First-principles data

[LDA] CdZrN2 (I41/amd): elastic tensor component C13 = 142.2 GPa, elastic tensor component C33 = 218.7 GPa, elastic tensor component C44 = 94.33 GPa, Hill-averaged Poisson ratio = 0.303, aggregate compressional wave velocity VP = 6.425 km s⁻¹, polycrystalline transverse sound velocity = 3.413 km s⁻¹
[revPBE0] Yb2H3Br (P-3m1) (remark: 4f levels left out): calculated E_gap = 3.23 eV
[r²SCAN] Ge6SnSSe6 (R3m): B0 = 30 GPa
[PET-OMat-S (machine-learned potential)] CoPt (P-3m1): wavenumber of the lowest-lying optical phonon at the Brillouin zone centre (negative if imaginary) = 49.28 1/cm
[r²SCAN] TaNb2Ni2Al7 (Cm): E_form = -0.31 eV per atom
[SevenNet-l3i5 (machine-learned potential)] Ni3Si4 (C2/m), biaxially strained by -1.2% in the (010) plane: mean atomic volume = 12.5 Å3/atom
[PBEsol+DMFT] Hf2Zr2NbS10 (P3m1), biaxially strained by -0.5% in the (0001) plane: largest long-lived d-shell local moment in the paramagnetic state = 0.260 Bohr magnetons, max. instantaneous d moment = 1.691 Bohr magnetons, effective mass enhancement = 1.185
[MACE-MPA-0 (machine-learned potential)] cubic CsHgCl3 (Pm-3m): B0 = 30 GPa
[PET-OMat-S (machine-learned potential)] Ag2FeGeSe4 (Pmn21) (remark: not the ground state): B0 = 48 GPa
[GGA-PBEsol] Co4N (Pm-3m), biaxially strained by +2.25% in the (001) plane: average DOS within approximately ±0.2 eV of the Fermi level = 1.336 states/eV per atom, spin polarization around the Fermi energy = -79.91 %, largest local magnetic moment (spin contribution) = 1.932 Bohr magnetons, strain energy per atom = 14.28 meV per atom, average of the two in-plane principal stresses (tension taken as positive) = 10.37 GPa [experiment: Co4N (Pm-3m): ordered moment = 1.48 μB (film, for Co, 300 K, XMCD)]
[GGA-PBEsol] Sr2GeS3 (C2/c): mean atomic volume = 24.8 Å3/atom
[vdW-DF2] InGaAl2BAs5 (Cm): CBM effective mass = 0.10 mₑ